trigonal TiK2F6 (space group P-3m1, #164)
functional: r2SCAN+rVV10
mean atomic volume: 14 A^3/atom
observed: volume 14.63 Å³/atom (diffraction)

CaBr2 (space group R-3m)
functional: r2SCAN+rVV10
D_calc: 3.44 g/cm³
decomposition energy ΔE_d (compound minus competing phases): -858 meV per atom
cohesive energy (E_coh): 4.02 eV/atom
observed: CaBr2 (Pnnm): density 3.38 g/cm³ (298 K), cohesive energy 3.76 eV per atom (heats of formation)

orthorhombic Ni2ScLuB8 (space group Amm2, #38)
functional: r²SCAN
bulk modulus B_0: 216 GPa

rhombohedral AlScCO (space group R-3m, #166)
functional: optB86b-vdW
D_calc: 3.57 g/cm³

tetragonal Ga2Th (space group I41/amd, #141)
functional: anisotropic Eliashberg theory in PBEsol
anisotropic Eliashberg T_c: 0.0 K
observed: superconducting temperature 2.56 K (Cc type, tetragonal)

Ge2ICl7 (space group Pm)
functional: rev-vdW-DF2
mean atomic volume: 32 A^3/atom

Ca3Ag7Ga2 (space group C2/m), no spin
functional: r²SCAN
heat of formation: -0.3 eV/atom

hexagonal Al2CaP2 (space group P63/mmc, #194)
functional: r2SCAN+rVV10
mean atomic volume: 21 A^3/atom

cubic Hg2NI (space group Fd-3m, #227)
functional: r2SCAN+rVV10
effective mass of electrons: 0.22 m₀

monoclinic Ba3AsBr3 (space group P2/m, #10)
functional: r2SCAN+rVV10
mean refractive index change per unit pressure: 53.31 10⁻³ per GPa
max. stress optical coefficient (SOC): 72.54 per TPa

orthorhombic InLaSrTe3 (space group Imm2, #44)
functional: HSE
calculated electronic band gap: 0.9 eV

cubic MoSrO3
functional: r2SCAN, for the best-conducting or the mean polarisation
lowest plasmon excitation energy (polarization-averaged or polarized along the best-conducting direction): 2.52 eV